Simulation summary

Hf₂MoSnTe₆S₂ (P2/m, monoclinic) by SevenNet-l3i5 (machine-learned potential) (remark: doubtful: it includes the strain energy of another functional's geometry) -> formation energy -0.57 eV/atom
Li₂SnF₆ (P321, trigonal) by r2SCAN -> theoretical smallest direct gap 6.473 eV
Ti2Pt6B (Fm-3m) by PBEsol -> reflectance at 589 nm 55.70 %, refractive index at 589 nm 4.674, extinction coefficient at 589 nm 3.163, refractive index at 193 nm 1.591, extinction coefficient at 193 nm 1.970
Hf2CAs (P63/mmc), +1% biaxial strain in the (0001) plane by PBEsol -> density of states within about 0.2 eV of the Fermi level 0.522 states/eV per atom, energy relative to the unstrained cell 2.183 meV/atom, mean in-plane stress, positive in tension 2.476 GPa
PrAgAl₃ (I4mm, tetragonal) by HSE06 -> density of states within about 0.2 eV of the Fermi level 0.228 states/eV per atom, spin polarisation near the Fermi level -3.55 %, largest spin moment on one atom 2.034 μB
Sr2LuO3F (P4/nmm) by SevenNet-0+D3(BJ) (machine-learned potential) (remark: without LO-TO splitting) -> highest zone-center phonon 616 cm-1
Na₄CdAs₂ (R3̄m, rhombohedral), +2.4% (0001) biaxial strain, out-of-plane dimension fixed by evGW0@r2SCAN -> theoretical smallest direct gap 1.506 eV
zincblende ZnO by r2SCAN -> volume 11.9 Å³/atom [measured: ZnO (P63mc): volume 11.90 Å³/atom (293 K, diffraction)]
FrRbNaSb (P3̄m1, trigonal) by HSE06 -> lattice constant a 5.738 Å, lattice constant c 12.86 Å, density 4.106 g/cm³, mean distance to the nearest neighbour 3.592 Å
Au₅NiBi (P4/mmm, tetragonal) by PET-OMat-S (machine-learned potential) -> volume 19.8 Å³/atom
Ta₁₀Nb₃ (P1̄, triclinic), under an applied pressure of 6 GPa by r2SCAN -> volume 17.6 Å³/atom
Ba4Ti3O10 (I4/mmm), on the lattice of Ba4Ge3O10 by MGGAC -> theoretical band gap 2.50 eV